Simulation summary

Ga2Al2N3P (Pm, no. 6) was studied in r²SCAN, where its theoretical largest energy gap near the Fermi level equals 0.581 eV and its theoretical gap between the highest occupied and lowest unoccupied levels equals 0.075 eV. In experiments on undoped LiTaO3 (R3c), the band gap is 4.53 eV (powder, diffuse reflectance). A neutral lithium antisite on the tantalum site in ferroelectric LiTaO3 (40-atom cell) was studied in GGA-PBE, where its theoretical largest energy gap near the Fermi level equals 2.853 eV and its theoretical gap between the highest occupied and lowest unoccupied levels equals 0.000 eV. Within r²SCAN, Ga7P4Sb3 (P1, no. 1) is found to have a theoretical largest energy gap near the Fermi level of 0.548 eV and a theoretical gap between the highest occupied and lowest unoccupied levels of 0.548 eV. Within LDA, a neutral zinc vacancy (next to 4 S) in Zn2SSe (R3m, no. 160) (32-atom cell) (remark: doubtful: the moment doesn't fit the electron count, so bands are partly filled on this k-mesh) is found to have a theoretical largest energy gap near the Fermi level of 1.369 eV and a theoretical gap between the highest occupied and lowest unoccupied levels of 0.000 eV. Iodine replacing chlorine in a sheet of ZrNCl (1 in 8) was studied in GGA-PBE, where its theoretical largest energy gap near the Fermi level equals 1.815 eV and its theoretical gap between the highest occupied and lowest unoccupied levels equals 1.815 eV. ScInO3 (R-3, no. 148) was studied in AM05, where its theoretical largest energy gap near the Fermi level equals 3.247 eV and its theoretical gap between the highest occupied and lowest unoccupied levels equals 3.247 eV. Carbon replacing nitrogen (site 7 of 8) in Ge3Si3N8 (Pm, no. 6) (1 in 16) was studied in PBE+D3(BJ), where its theoretical largest energy gap near the Fermi level equals 2.190 eV and its theoretical gap between the highest occupied and lowest unoccupied levels equals 0.700 eV. Experiment gives undoped ScN (Fm-3m) a band gap of 0.9 eV. Within GGA-PBEsol, aluminum replacing scandium in zincblende ScN (1 in 16) is found to have a theoretical largest energy gap near the Fermi level of 2.258 eV and a theoretical gap between the highest occupied and lowest unoccupied levels of 2.258 eV.